At the PBE level, Cs$_2$MnSnTe$_4$ (I$\bar{4}$2m) shows a largest atomic moment of 4.26 μB, a magnetisation of 0.00 T and a lead of parallel spins over the best other order of -21 meV per magnetic atom.
According to r2SCAN, NiGeO$_3$ (R$\bar{3}$) has a largest atomic moment of 1.65 μB, a magnetisation of 0.00 T and a lead of parallel spins over the best other order of -4 meV per magnetic atom.
At the r2SCAN level, TaNiAl (Cmcm) (remark: the magnetic order is undecided) shows a largest atomic moment of 0.29 μB, a magnetisation of 0.00 T, a size of the spin polarisation at Fermi level of 0.0 % and a lead of parallel spins over the best other order of -3 meV per magnetic atom.
At the r²SCAN+rVV10 level, LiFeSe2 (Pna21) shows a largest atomic moment of 3.49 μB, a magnetisation of 0.00 T and a lead of parallel spins over the best other order of -451 meV per magnetic atom.
According to r²SCAN+U, V$_7$O$_8$ (I$\bar{4}$2m) (remark: the magnetic order is undecided) has a largest atomic moment of 2.05 μB, a magnetisation of 0.00 T, a size of the spin polarisation at Fermi level of 0.0 % and a lead of parallel spins over the best other order of -227 meV per magnetic atom.
According to r2SCAN, Co$_2$Ni$_2$PtBe (P4/mmm) (remark: the magnetic order is undecided) has a largest atomic moment of 2.11 μB, a magnetisation of 0.00 T, a size of the spin polarisation at Fermi level of 0.0 % and a lead of parallel spins over the best other order of -4 meV per magnetic atom.
According to r2SCAN, NaRuAsO6 (C2) has a largest atomic moment of 0.93 μB, a magnetisation of 0.00 T and a lead of parallel spins over the best other order of -11 meV per magnetic atom.
At the r²SCAN+U+rVV10 level, CoV2Cl6 (Pnn2) shows a largest atomic moment of 2.67 μB, a magnetisation of 0.00 T and a lead of parallel spins over the best other order of -97 meV per magnetic atom.
According to HSE06, Sr$_2$CuTaO$_6$ (I4/m) has a largest atomic moment of 1.14 μB and a magnetisation of 0.00 T.
At the r²SCAN+rVV10 level, PbCuTeO$_4$ (Cc) shows a largest atomic moment of 0.62 μB, a magnetisation of 0.00 T and a lead of parallel spins over the best other order of -17 meV per magnetic atom.
At the r2SCAN level, K3Cu2O4 (Cmcm) shows a largest atomic moment of 0.59 μB, a magnetisation of 0.00 T and a lead of parallel spins over the best other order of -8 meV per magnetic atom.
According to r2SCAN, MoFeSi (Pnma) has a largest atomic moment of 2.43 μB, a magnetisation of 0.00 T, a size of the spin polarisation at Fermi level of 0.0 % and a lead of parallel spins over the best other order of -31.2 meV per magnetic atom.
According to r²SCAN+U+rVV10, MnGaF5 (C2/c) has a largest atomic moment of 4.19 μB, a magnetisation of 0.00 T and a lead of parallel spins over the best other order of -3 meV per magnetic atom.
At the r²SCAN+U level, NaCdMoF6 (P-31c) (remark: the magnetic order is undecided) shows a largest atomic moment of 1.76 μB, a magnetisation of 0.00 T and a lead of parallel spins over the best other order of 0.0 meV per magnetic atom.
At the r²SCAN+U level, CoPt$_2$O$_6$ (P4$_2$/mnm) shows a largest atomic moment of 2.92 μB, a magnetisation of 0.61 T, a size of the spin polarisation at Fermi level of 34 % and a lead of parallel spins over the best other order of 8 meV per magnetic atom.
According to r²SCAN+U, elpasolite Rb$_2$NaVF$_6$ (remark: the magnetic order is undecided) has a largest atomic moment of 1.54 μB, a magnetisation of 0.15 T and a lead of parallel spins over the best other order of 0.0 meV per magnetic atom.
According to r2SCAN, FeCuSb (P4/nmm) has a largest atomic moment of 2.82 μB, a magnetisation of 0.63 T, a size of the spin polarisation at Fermi level of 22 % and a lead of parallel spins over the best other order of 17 meV per magnetic atom. Experiment gives it an ordered moment of 1.5 μB (for Fe, neutron powder diffraction) and a saturation moment per atom of 0.5667 μB (polycrystal, 2 K, SQUID magnetometry).
According to r2SCAN, NiPt$_5$Ga$_2$ (I4/mmm) has a largest atomic moment of 0.88 μB, a magnetisation of 0.13 T, a size of the spin polarisation at Fermi level of 29 % and a lead of parallel spins over the best other order of 40 meV per magnetic atom.
At the PBE level, La2CrRhO6 (I4/m) shows a largest atomic moment of 2.24 μB, a magnetisation of 0.29 T, a size of the spin polarisation at Fermi level of 100 % and a lead of parallel spins over the best other order of 0.0 meV per magnetic atom.
At the r²SCAN+rVV10 level, the chromium titanium fluoride CrTiF5 (C2/c) shows a largest atomic moment of 3.05 μB, a magnetisation of 0.00 T and a lead of parallel spins over the best other order of -2 meV per magnetic atom. Measurements on CrTiF5 (C2/c) find a saturation moment per atom of 0.254 μB (spontaneous, extrapolated to 0 K).
According to r2SCAN, Ba$_2$TiVS$_6$ (P$\bar{3}$m1) has a largest atomic moment of 0.65 μB and a magnetisation of 0.00 T.
At the r²SCAN+U level, BeCrF$_6$ (C2) shows a largest atomic moment of 1.56 μB, a magnetisation of 0.22 T and a lead of parallel spins over the best other order of -0.3 meV per magnetic atom.
According to PBEsol, MnU$_2$O$_6$ (Immm) (remark: the magnetic order is undecided) has a largest atomic moment of 4.16 μB, a magnetisation of 0.22 T, a size of the spin polarisation at Fermi level of 100 % and a lead of parallel spins over the best other order of -2 meV per magnetic atom.
At the r2SCAN level, Sc$_3$Ti$_2$Sn$_3$ (P6$_3$/mcm) shows a largest atomic moment of 1.04 μB, a magnetisation of 0.20 T, a size of the spin polarisation at Fermi level of 7 % and a lead of parallel spins over the best other order of 23 meV per magnetic atom.